Simulation summary

crystal, space group, case, experiment, theory, remark, result
Ni4AgCoSn2, R3m, -, -, PET-OMat-S (machine-learned potential), -, wavenumber of the lowest-lying optical phonon at the Brillouin zone centre (negative if imaginary) 46.41 cm^-1
HfIr₂NiSi₄, Pm, +0.8% biaxial strain in the (010) plane, -, GGA-PBE, -, lattice constant a 5.047 Å; length of lattice vector b 3.730 Å; unit-cell edge length c 6.422 Å; mass per unit volume 10.23 g/cc; nearest-neighbor distance averaged over all atoms 2.394 Å; distance from hafnium to the closest atom in its first coordination shell 2.649 Å
Sn₂Pb₃SSe₄, Cm, -, -, GGA-PBEsol, -, cell volume per atom 27.1 Å³ per atom
orthorhombic lanthanum scandate, Pnma, "+3% uniaxial strain along [001], other dimensions held", -, GGA-PBEsol, -, total energy per atom referenced to zero strain 10.36 meV atom⁻¹; tension-positive uniaxial stress 8.378 GPa
ordered CdS₀.₇₅Te₀.₂₅, P3m1, -1.2% biaxial strain in the (0001) plane, -, GGA-PBEsol, -, lattice strain Δd/d0 of the (0001) planes 1.090 %
tin, Fd3̄m, at 8 GPa, "Sn (Fd-3m) at ambient pressure: C11 = 69 GPa (inelastic neutron scattering), C12 = 33 GPa (inelastic neutron scattering data); Sn (I41/amd) at ambient pressure: shear modulus = 20.8 GPa (polycrystal, rolled); Sn (body-centred tetragonal, I41/amd) at ambient pressure: Young's modulus = 55 GPa; Sn (gray tin, Fd-3m) at ambient pressure: C44 = 36.2 GPa (300 K)", TPSS, -, G_VRH 22.66 GPa; Hill-averaged Young's modulus 61.64 GPa; elastic stiffness constant C11 93.14 GPa; elastic stiffness constant C12 63.52 GPa; elastic stiffness constant C44 30.14 GPa
ordered Hg₀.₁₂₅Zn₀.₈₇₅Se₀.₁₂₅Te₀.₈₇₅, Pm, +1% uniaxial strain along [001], -, Stillinger-Weber (force field), -, cell volume per atom 28.3 Å³ per atom
Al2AsSb, Pmn21, -4.5% uniaxial strain along [010], -, PBE+D3(BJ), doubtful, hole effective mass (harmonic mean over directions) 0.207 m₀
CaFCl, P4/nmm, -0.75% biaxial strain in the (001) plane, -, DFT-LDA, -, effective mass of electrons 0.59 m₀
ordered InP₀.₂As₀.₈, R3m, -, -, r²SCAN, -, mass per unit volume 5.378 g/cc; nearest-neighbor distance averaged over all atoms 2.617 Å; lattice constant a 4.292 Å; unit-cell edge length c 52.53 Å; mean In-site bond distance (CN = 4) 2.628 Å
silica, C2/c, +3% uniaxial strain along [001], "unstrained SiO2 (quartz, P3121): band gap = 9.0 eV (approximate)", GGA-PBEsol, -, calculated band gap 5.44 eV
zincblende mercury telluride, -, -, "longitudinal speed of sound = 2.76 km/s (298 K), Debye temperature = 141.5 K", revPBE+D3(BJ), -, isotropic aggregate VP 2.662 km s⁻¹; shear sound speed (polycrystalline) 1.174 km s⁻¹; Debye temperature ΘD from the average sound velocity 120.8 K
Mg₄CdZnO₆, P3̄m1, -1% uniaxial strain along [11-20], -, GGA-PBEsol, -, cell volume per atom 10.0 Å³ per atom
CsSnBrI₂ perovskite, P4/mmm, +0.75% biaxial strain in the (001) plane, "CsSnBrI2 (alloy, Pm-3m): band gap = 1.41 eV (film, 295 K, diffuse reflectance)", LAK, -, calculated smallest direct gap 0.599 eV
Pb3Si3N8, Pm, -, -, GGA-PBE, -, mean Pb-site bond distance (CN = 4) 2.172 Å
Fe₃Ni₂, I4/mmm, -, -, GGA-PBEsol, -, calculated band gap 0.00 eV
ilmenite cadmium metastannate, -, -0.5% biaxial strain in the (0001) plane, "unstrained CdSnO3 (ilmenite, R-3): band gap = 3.07 eV", HSE06@PBE, -, calculated smallest direct gap 2.783 eV
ordered Cd₀.₂₅Zn₀.₇₅Se₀.₅Te₀.₅, Pm, -, -, SevenNet-0 (machine-learned potential), -, cell volume per atom 27.9 Å³ per atom
HfGe₂SiO₈, C2/m, on the lattice of HfTi2SiO8, -, HSE, -, calculated band gap 3.77 eV
ordered In₀.₅Ga₀.₅P₀.₅As₀.₅, Pmm2, -1% biaxial strain in the (100) plane, -, PET-MAD-S 1.6+D3(BJ) (machine-learned potential), -, wavenumber of the lowest-lying optical phonon at the Brillouin zone centre (negative if imaginary) 72.52 cm^-1
Mg₄ZrSnO₈, P2/m, -, -, LDA+U, -, hole effective mass (harmonic mean over directions) 1.450 m₀
ordered BaZr₀.₅Ti₀.₅O₃, Amm2, -2% biaxial strain in the (100) plane, -, GGA-PBE, -, lattice constant a 8.251 Å; length of lattice vector b 5.799 Å; unit-cell edge length c 5.845 Å; mass per unit volume 6.053 g/cc; nearest-neighbor distance averaged over all atoms 2.132 Å; distance from barium to the closest atom in its first coordination shell 2.822 Å
Tl₂KVF₆, Fm3̄m, -, -, r²SCAN, -, total magnetic moment per atom 0.20 μ_B/atom
Hf₂TaS₃Se₃, P3m1, -3.6% biaxial strain in the (0001) plane, -, PBE+D3(BJ), -, lattice strain Δd/d0 of the (0001) planes 1.399 %